With GFN1-xTB (tight binding), we obtain for HfSi5N8 (Pm) a volume per atom of 12.0 Å³ per atom.

With PW91, we obtain for Zn2Hg2Cd3Te7 (R3m) (under biaxial strain of +2.25% in the (0001) plane) a volume per atom of 34.6 Å³ per atom.

Calculations on fluorite HfO2 (at 9 GPa) with SevenNet-l3i5 (machine-learned potential) yield a volume per atom of 10.5 Å³ per atom. As measured, HfO2 (Fm-3m) at ambient pressure has a volume of 11.15 Å³/atom (diffraction).

With r2SCAN, we obtain for SnGaN2 (R-3m) (at 7.5 GPa) a volume per atom of 11.4 Å³ per atom.